{"compound": "CoNiCu2", "space_group": "Pmm2", "method": "DFT (PBE)", "magnetic moment per atom [μ_B/atom]": 0.49}
{"compound": "Na2TaO3", "space_group": "C2/m, No. 12", "method": "r2SCAN meta-GGA", "calculated largest gap near E_F [eV]": 2.743, "calculated HOMO-LUMO energy gap ΔE_HL [eV]": 0.986}
{"compound": "Sc2O3", "space_group": "P-3m1", "system": "(0001) surface, 16.6 Å film", "method": "DFT (PBEsol)", "surface energy per unit area [J/m^2]": 0.61}
{"compound": "BiSbTe3", "space_group": "R3m, No. 160", "system": "2D slab, 1 layer", "method": "r²SCAN+D4", "remark": "doubtful", "E_vac − E_CBM [eV]": 4.25}
{"compound": "nevskite (bismuth monoselenide)", "space_group": "P-3m1, No. 164", "system": "neutral bismuth-on-selenium antisite (BiSe) (site 3 of 3), 36-atom cell, Bi-rich", "method": "SCAN", "remark": "doubtful: it includes the strain energy of another functional's geometry", "defect formation enthalpy ΔH_f [eV]": 0.43}
{"compound": "Zn3STe2", "space_group": "I-4m2", "system": "(100) surface, 4.2 Å film", "method": "DFT-LDA", "calculated energy gap [eV]": 1.78}
{"compound": "cobalt dichloride", "space_group": "C2/m, No. 12", "system": "neutral missing chlorine atom (VCl), 36-atom cell", "method": "r2SCAN meta-GGA", "calculated largest gap near E_F [eV]": 1.090, "calculated HOMO-LUMO energy gap ΔE_HL [eV]": 0.000, "measured": "undoped CoCl2 (R-3m): optical gap = 3.35 eV (single crystal, charge-transfer absorption edge)"}
{"compound": "MnNiAl", "space_group": "P63/mmc, No. 194", "method": "SevenNet-l3i5 (machine-learned potential)", "remark": "without LO-TO splitting", "top zone-centre optical mode [cm⁻¹]": 367}